Calculated properties

| Compound | Space group | System | Method | Remark | Highest zone-center phonon frequency [cm⁻¹] | experiment |
|---|---|---|---|---|---|---|
| tetragonal Zn₂SnGeN₄ | I4̄, tetragonal | -1% uniaxial strain along [001] | DFT (PBEsol) | without LO-TO splitting | 699 | - |
| LiTaIrAl | F-43m | - | DFT (PBEsol) | without LO-TO splitting | 458 | - |
| Sc2SiSe | R-3m | - | DFT (PBEsol) | without LO-TO splitting | 357 | - |
| TaCr2Mn | F-43m | -1.2% biaxial strain in the (111) plane | PET-OMat-S (machine-learned potential) | without LO-TO splitting | 288 | - |
| tetragonal Ti₂SiSb₃ | P4̄m2, tetragonal | - | DFT (PBEsol) | without LO-TO splitting | 324 | - |
| trigonal In₄NAs₂P | P3m1, trigonal | - | PET-MAD-S 1.6 (machine-learned potential) | without LO-TO splitting | 516 | - |
| rhombohedral Zn₂Ni₃Si | R3̄m, rhombohedral | - | hybrid DFT (HSE06) | without LO-TO splitting | 482 | - |
| tetragonal V₄PtZn | P4/mmm, tetragonal | - | DFT (r2SCAN) | without LO-TO splitting | 318 | - |
| MgBi2HfO6 | R3 | +4.5% shear strain between [11-20] and [0001] | DFT (r2SCAN) | without LO-TO splitting | 699 | - |
| h-GaTe | - | +2.4% uniaxial strain along [1-100] | rVV10 | without LO-TO splitting | 262 | GaTe (P63/mmc): highest zone-centre phonon 287.1 cm⁻¹ (film, micro-Raman) |
| orthorhombic Ag₂HgGeS₂Te₂ | Fmm2, orthorhombic | - | DFT-LDA | without LO-TO splitting | 315 | - |
| InGa4PBi4 | R3m | - | PET-OMat-S (machine-learned potential) | without LO-TO splitting | 284 | - |
| α-Ga2O3 | R-3c | - | DFT (r2SCAN) | without LO-TO splitting | 699 | Ga2O3 (corundum, R-3c): highest zone-centre phonon 686.7 cm⁻¹ (film, Raman scattering) |
| rhombohedral RuAuF₆ | R3̄, rhombohedral | - | MACE-MPA-0 (machine-learned potential) | not the ground state; without LO-TO splitting | 518 | - |
| chalcopyrite ZnSnN₂ | I4̄2d, tetragonal | -0.5% biaxial strain in the (001) plane | DFT (r2SCAN) | without LO-TO splitting | 665 | - |
| orthorhombic Sr₂HfO₄ | Pbam, orthorhombic | -3% biaxial strain in the (001) plane | hybrid DFT (HSE06) | without LO-TO splitting | 677 | - |